When a P<sub>N</sub> center in Ti<sub>2</sub>NbCN<sub>2</sub> [Immm] (25% P doping) is calculated with PBE+D2, the electronic density of states near the Fermi level (within about 0.4 eV) is 0.328 states/eV per atom.
In experiments on In (I4/mmm), the mean surface energy is 0.63 J/m² (generally measured just below melting point). We ran PET-OMat-S (machine-learned potential) on the (110) body-centered tetragonal In surface (thickness t = 17.1 Å) and found that its surface energy is 0.29 J/m2.
We ran PBE on the (10-10) SiPb surface [P6<sub>3</sub>mc] (thickness t = 15.3 Å) and found that its mean nearest-neighbour distance is 2.699 Å, its film thickness (nucleus to nucleus) is 13.43 Å and its shortest interatomic distance is 2.653 Å.
We ran MACE-MPA-0+D3(BJ) (machine-learned potential) on ordered Mg<sub>0.5</sub>Cd<sub>0.25</sub>Zn<sub>0.25</sub>O [R3m] (remark: without LO-TO splitting) and found that its ω<sub>max</sub>(Γ) is 559 cm-1.
In experiments on CuInSe2 (I-42d), the formation enthalpy is -200 kJ/mol. When chalcopyrite CuInSe<sub>2</sub> [I-42d] is calculated with LDA (remark: doubtful: it includes the strain energy of another functional's geometry), the heat of formation is -0.37 eV atom⁻¹.
When Al<sub>6</sub>As [R-3m] is calculated with r2SCAN (remark: doubtful: the average over energy may be far from the value at the Fermi level itself, and can even change the other way), the electronic density of states near the Fermi level (within about 0.4 eV) is 0.318 states/eV per atom.
When the (100) ordered Mg<sub>0.5</sub>Zn<sub>0.5</sub>O surface [Pmn2<sub>1</sub>] (thickness t = 6.6 Å) is calculated with PBE+D3(BJ), the conduction band minimum below the vacuum level is 3.34 eV.
When the (11-20) surface of Li3As [P6/mmm] (9.0 Å film) is calculated with PBEsol, the conduction band minimum below the vacuum level is 2.98 eV.
When the (100) MgHg<sub>2</sub>Te<sub>3</sub> surface [I-4m2] (thickness t = 6.9 Å) is calculated with WC, the ionization energy is 5.07 eV.
We ran PBEsol on OsFeSb<sub>3</sub>As [Pm] and found that its lattice parameter along the a axis is 5.740 Å, its lattice constant b is 3.119 Å, its unit-cell edge length c is 6.432 Å, its D<sub>calc</sub> is 9.898 g/cm³, its mean nearest-neighbour distance is 2.476 Å and its average distance from Fe to its 6 nearest neighbors is 2.505 Å.
We ran PBEsol on the (0001) Ni<sub>2</sub>In<sub>3</sub> surface [P-3m1] (thickness t = 10.5 Å) and found that its mean nearest-neighbour distance is 2.617 Å, its film thickness (nucleus to nucleus) is 8.946 Å and its shortest interatomic distance is 2.594 Å.
When the (001) Fe<sub>2</sub>RhCo surface [Cmcm] (thickness t = 8.3 Å) is calculated with PBE, the surface energy is 2.04 J/m2.
When the (010) ordered Sn<sub>0.5</sub>Si<sub>0.5</sub>O<sub>2</sub> surface [Cmmm] (thickness t = 9.7 Å) is calculated with PBEsol, the ionization energy is 7.04 eV.
When the (11-20) surface of MgRuN2 [R3m] (8.2 Å film) is calculated with r2SCAN+rVV10, the conduction band minimum below the vacuum level is 3.80 eV.
When an In<sub>Si</sub> center (next to 3 Mo, 5 Si and 2 W) in W<sub>2</sub>MoSi<sub>6</sub> [Fmmm] (on 1 of 18 sublattice sites) is calculated with r2SCAN, the lattice parameter along the a axis is 4.566 Å, the lattice constant b is 7.911 Å, the unit-cell edge length c is 13.71 Å, the average nearest-neighbor distance at the 10-coordinate dopant site is 2.704 Å and the relative change in mean atomic volume is 2.548 %.
When the (11-20) surface of CuPt-ordered Ga2PAs [R3m] (3.9 Å film) is calculated with PBEsol, the ionization energy is 5.41 eV.
We ran PET-OMat-S (machine-learned potential) on Sb substituting for S in Pt3SSe5 [P3m1] (1 in 4) (remark: doubtful: it includes the strain energy of another functional's geometry) and found that its substitution energy is -0.12 eV.
When the (010) ordered CuIn<sub>0.5</sub>Al<sub>0.5</sub>O<sub>2</sub> surface [C2/m] (thickness t = 6.1 Å) is calculated with RPBE, the conduction band minimum below the vacuum level is 3.96 eV.
When ordered HfSn<sub>0.5</sub>Ge<sub>0.5</sub>O<sub>4</sub> [Immm] is calculated with revPBE, the calculated band gap is 2.22 eV.
We ran PBEsol on the (001) surface of HfZrO4 [P21] (5.2 Å film) and found that its conduction band minimum below the vacuum level is 1.52 eV.
When NbNO (P21/c) is measured, the band gap is 2.1 eV (film). We ran HSE06@PBE on the (110) NbNO surface [I4<sub>1</sub>md] (thickness t = 5.6 Å) and found that its calculated band gap is 3.35 eV.
When a 2D sheet of NbWMo<sub>2</sub>S<sub>8</sub> [Cm] (1 layer thick) is calculated with PET-OMat-S (machine-learned potential) (remark: doubtful: it includes the strain energy of another functional's geometry), the heat of formation is -0.92 eV atom⁻¹.
Measurements on TaNO (C2/m) find a = 12.931, b = 3.874, c = 6.698 Å (powder X-ray diffraction, on the paper's own axes). We ran PBEsol on γ-TaNO and found that its lattice parameter along the a axis is 13.04 Å, its lattice constant b is 3.865 Å, its unit-cell edge length c is 6.694 Å, its D<sub>calc</sub> is 8.716 g/cm³, its mean nearest-neighbour distance is 1.947 Å and its conventional-cell β is 107.6 °.
We ran r2SCAN on a Cu<sub>Mg</sub> center in BaMg<sub>2</sub>P<sub>2</sub> [P-3m1] (on 1 of 12 sublattice sites) and found that its lattice parameter along the a axis is 4.329 Å, its unit-cell edge length c is 7.602 Å, its average nearest-neighbor distance at the 4-coordinate dopant site is 2.536 Å and its relative change in mean atomic volume is -1.456 %.